DFT results

As measured, unstrained BN (hexagonal, P63/mmc) has a band gap of 6.4 eV (approximate). At the TPSS level, h-BN (space group P6_3/mmc, No. 194) (ε_biax = +3% in the (0001) plane) shows a calculated band gap of 3.4 eV.
At the r2SCAN meta-GGA level, natrite (Na2CO3) (ε_biax = +1.2% in the (100) plane) shows a calculated band gap of 4.5 eV.
At the HSE06@PBE level, NbPO5 (space group P4/nmm, No. 129) (+2.25% shear deformation between [001] and [100]) shows a calculated band gap of 5.3 eV.
At the DFT-LDA level, CdMgSe2 (space group P6_3mc, No. 186) shows a calculated band gap of 1.2 eV.
According to r2SCAN meta-GGA, WHfLi2O6 (space group R3, No. 146) (ε = -4.5% along [0001], all other strain components zero) has a calculated band gap of 3.5 eV.
At the HSEsol level, Ti3HfO8 (space group Pm, No. 6) (ε_biax = -2% in the (001) plane) shows a calculated band gap of 4.8 eV.
At the r2SCAN meta-GGA level, FeMgO3 (space group R-3, No. 148) shows a calculated band gap of 0.0 eV.
According to r2SCAN+SOC, Ti2HfN3 (space group C2/m, No. 12) has a calculated band gap of 0.0 eV.
According to DFT (PBEsol), a freestanding sheet of MnPS3 (remark: not the ground state; doubtful: the gap is so narrow that the bands may be crossed or inverted) has a calculated band gap of 0.1 eV.
At the LAK level, InAg2 (space group Cm, No. 8) (ε_biax = -1.2% in the (001) plane) shows a calculated band gap of 0.0 eV.
As measured, unstrained RbCl (NaCl type, Fm-3m) has a band gap of 8.2 eV. According to HSE06 hybrid DFT, rock salt RbCl (ε_biax = +3% in the (001) plane, all other strains zero) has a calculated band gap of 6.1 eV.
According to r2SCAN meta-GGA, NbTaN2 (space group P-6, No. 174) (+3% strain applied along the [0001] axis) has a calculated band gap of 0.0 eV.
At the WC level, VPbN2 (space group R-3m, No. 166) shows a calculated band gap of 0.0 eV.
At the mBJ level, Pb4SeTe3 (space group R-3m, No. 166) shows a calculated band gap of 1.2 eV.
At the RPBE level, Ga2Sc2YN5 (space group R-3m, No. 166) (with the lattice vectors of YSc2In2N5) shows a calculated band gap of 1.1 eV.
According to r2SCAN+rVV10, In2YN3 (space group P-3m1, No. 164) has a calculated band gap of 1.2 eV.
Experimentally, WSe2 (P63/mmc) has a band gap of 1.25 eV (an indirect gap, at an unstated temperature). At the GLLB-SC level, 2H-WSe2 (space group P6_3/mmc, No. 194) shows a calculated band gap of 1.5 eV.
At the PBEsol0 level, Al2SbAs (space group P-4m2, No. 115) shows a calculated band gap of 2.0 eV.
According to GW (G₀W₀@PBE), InScN2 (space group R-3m, No. 166) has a calculated band gap of 2.9 eV.
Measurements on InTe (I4/mcm) find a band gap of 0.22 eV (polycrystal, optical absorption). According to DFT (PBEsol), InTe (space group Immm, No. 71) has a calculated band gap of 0.0 eV.
According to r2SCAN+rVV10, Pt5PdGe2Si (space group Amm2) has a calculated band gap of 0.0 eV.
At the rev-vdW-DF2 level, MoWP2I2 (space group Pmc2_1, No. 26) (at 1 gigapascals) shows a calculated band gap of 0.0 eV.
According to rev-vdW-DF2, HfZrCN (space group Cm, No. 8) (with the lattice vectors of TiHfCN) has a calculated band gap of 0.0 eV.
When CuLaOS (P4/nmm) is measured, the optical gap is 3.1 eV (reflectivity). According to PBE+D3, CuLaOS (space group P4/nmm, No. 129) has a calculated band gap of 1.8 eV.
When GaTe0.5Se0.5 (alloy, monoclinic, C2/m) is measured, the band gap is 1.8 eV (nanostructure, photoluminescence). According to PBE+D3(BJ), Ga2TeSe (space group P-6m2, No. 187) (at 3 gigapascals) has a calculated band gap of 0.2 eV.
According to DFT (PBE), AlScAg2O4 (space group P-3m1, No. 164) has a calculated band gap of 1.6 eV.
According to DFT (PBE), InSc3N4 (space group C2/m, No. 12) has a calculated band gap of 0.7 eV.
At the LAK level, RuNiAl2 (space group P4/mmm) (+1.6% biaxial strain in the (001) plane, other dimensions held) shows a calculated band gap of 0.0 eV.
At the HSE06@PBE level, MgKSb (space group P4/nmm, No. 129) (ε_biax = -3% in the (001) plane, all other strains zero) shows a calculated band gap of 2.0 eV.
At the DFT (PBEsol) level, SnCs2Cl3I3 (space group R3m, No. 160) shows a calculated band gap of 0.8 eV.
According to vdW-DF-cx, NaScF4 (space group R-3m, No. 166) has a calculated band gap of 6.1 eV.
Experimentally, unstrained Sn (phase not stated) has a band gap of 0 eV (a metal, no gap). At the rev-vdW-DF2 level, Sn (space group Ia-3, No. 206) (+1% strain applied along the [001] axis) shows a calculated band gap of 0.0 eV.